Simulation summary

HSE gives Ca4Si3O9(OH)2 [Ama2] a calculated minimum direct band gap of 6.60 eV.

vdW-DF3-opt2 gives Ag2Li3H2 [R-3m] a formation enthalpy of -0.31 eV/atom.

r²SCAN+rVV10 gives MgRhH [I4/mmm] a calculated bandgap energy of 0.00 eV.

r²SCAN gives YPtSi [Pnma] a solar absorption efficiency of a flat surface of 49 %, a −Re(ε)/Im(ε) at a wavelength of 633 nm of 0.00, a reflectance R at λ = 633 nm of 44 % and a light transmittance τv of a layer of thickness 10 nm under daylight illumination of 35 %.

isotropic Eliashberg theory in PBEsol gives L10 AuAg [P4/mmm] a superconducting transition temperature from isotropic Eliashberg theory of 0.0 K.

r²SCAN+rVV10 gives SbBrF2 [Pmn2_1] a ρ of 4.42 g/cc, a formation energy ΔEcp relative to the most competing phases of 33 meV/atom and a cohesive energy of 3.37 eV/atom.

Experiment gives BI3 (P63/m) a volume of 38.48 Å³/atom (diffraction). r²SCAN+rVV10 gives boron triiodide [P6_3/mmc] a volume per atom of 51.0 Å³ per atom.

Boltzmann equation in PET-MAD, on a structure that the potential relaxed and DFT didn't predicts that TaAlMg2O6 [R3] (temperature: 300) has a ratio of coherences' conductivity κC to total lattice thermal conductivity at room temperature (Boltzmann equation, machine-learned force field) of 4 %, a relative weight of the four-phonon channel in the scattering of phonons that carry heat, from MLIP-based Boltzmann transport at room temperature of 3 % and a phonon mean free path at 50% cumulative lattice thermal conductivity at room temperature (BTE, machine-learning potential) of 45.1 nm.

GGA-PBEsol gives TlHg2Sr [Fm-3m] a volume per atom of 26.5 Å³ per atom.

r²SCAN gives PdNaP [P2_13] a spin polarization P of the electric current (P < 0 for minority spin) of 0.0 %.

r²SCAN+rVV10 predicts that PbHgLi2 [Fm-3m] has a magnetization M of 0.00 μB per atom.

r²SCAN+rVV10, from the optical spectrum predicts that Y2KS3 [P-3m1] has an intraband plasma frequency of 3.15 eV.

Experimentally, SbAsO4 (P21/m) has a volume of 14.65 Å³/atom (diffraction). r²SCAN predicts that SbAsO4 [Pnma] has a volume per atom of 15.4 Å³ per atom.

r²SCAN predicts that AuCrS2 [R-3m] has a ρ of 6.74 g/cc, a formation energy ΔEcp relative to the most competing phases of -62 meV/atom and a cohesive energy of 3.96 eV/atom.

r²SCAN+U gives CoSr2SbO6 [P-1] a calculated minimum direct band gap of 1.68 eV.

r²SCAN, of the electrons alone, at long wavelengths predicts that NaKTeO4 [Pmc2_1] has a n of 1.703 and a birefringence magnitude of 0.243.

r²SCAN predicts that inverse perovskite InTi3C has a ρ of 5.93 g/cc, a formation energy ΔEcp relative to the most competing phases of -10 meV/atom, a cohesive energy of 5.46 eV/atom and a total density of states (TDOS) at EF of 0.63 per eV per atom.

GGA-PBEsol predicts that CuTmLi3O4 [P-1] (remark: 4f moments left out) has a largest atomic magnetic moment of 0.53 μ_B, a μ_0M_s of 0.00 T and a min(E_non-FM) − EFM of -11 meV per magnetic atom.

r²SCAN+rVV10 predicts that bismuth arsenide [Fm-3m] has a volume per atom of 26.5 Å³ per atom.

r²SCAN+rVV10 predicts that Al3YC3 [R3m] has a ρ of 3.90 g/cc, a formation energy ΔEcp relative to the most competing phases of 26 meV/atom and a cohesive energy of 5.95 eV/atom.

isotropic Eliashberg theory in PBEsol predicts that CaNi2Ge2 [I4/mmm] has a superconducting transition temperature from isotropic Eliashberg theory of 0.3 K.

r²SCAN gives SnCdTeO6 [P312] a formation enthalpy of -1.42 eV/atom.

time-dependent LDA predicts that WC-type molybdenum mononitride has a main peak position of the TDDFT energy-loss function of 28.4 eV.

G0W0 with the Bethe-Salpeter equation (from r²SCAN) predicts that RbSeO2F [P2_1/m] has a calculated Eg^opt (G0W0+BSE) of 4.54 eV, a lowest direct exciton energy (G0W0+BSE) of 4.55 eV and a calculated Eb of the optical-gap exciton of 2.47 eV.

HSE predicts that NH3F8 [R3m] has a calculated bandgap energy of 6.65 eV.

PBEsol, harmonic predicts that CuCsSe [Cmcm] (element: Cu) has a lowest Γ-point optical phonon frequency (PBEsol, negative if imaginary) of 22 1/cm, an ω_max(Γ) (PBEsol, no NAC) of 339 1/cm, a min ωph(q) over cell-doubling q (PBEsol, < 0 if imaginary) of 13 1/cm, a most negative imaginary-mode wavenumber calculated with the PBEsol functional (0 if none) of 0 1/cm, a maximum phonon frequency (PBEsol) of 344 1/cm and a PBEsol mean phonon frequency ⟨ω⟩ of 106 1/cm.

a calculation of effective masses (r²SCAN on HSE06's structure, without spin-orbit coupling) gives ScZn2NaO4 [P-3m1] an average hole effective mass of 1.81 m_0, an electron DOS mass of 0.35 m_0, a lightest principal electron mass of 0.32 m_0, a m*e along the heaviest axis of 0.43 m_0, an energy separation to the next conduction band at the CBM of 1.43 eV and a hole density-of-states effective mass of 3.54 m_0.

r²SCAN+rVV10, averaged at 300 K gives magnesium thioaluminate [P6_3mc] an average hole effective mass of 2.37 m_0.

PBEsol, harmonic gives Pd4BaAs4 [I4/m] (element: Ba) a lowest Γ-point optical phonon frequency (PBEsol, negative if imaginary) of 51 1/cm, an ω_max(Γ) (PBEsol, no NAC) of 279 1/cm, a min ωph(q) over cell-doubling q (PBEsol, < 0 if imaginary) of -14 1/cm, a most negative imaginary-mode wavenumber calculated with the PBEsol functional (0 if none) of -14 1/cm and a maximum phonon frequency (PBEsol) of 281 1/cm.

HSE06 with spin-orbit coupling gives HIO3 [P212121] a direct–fundamental bandgap difference ΔEg in HSE06 with SOC of 0.09 eV and a ΔE_valley (VBM, HSE06) of 40 meV.

HSE predicts that RePbO4I [P3m1] has a calculated minimum direct band gap of 2.78 eV.

r²SCAN+rVV10 gives MgIr3B4 [P63/m] a ρ of 12.72 g/cc, a formation energy ΔEcp relative to the most competing phases of 14 meV/atom, a cohesive energy of 6.55 eV/atom and a total density of states (TDOS) at EF of 0.28 per eV per atom.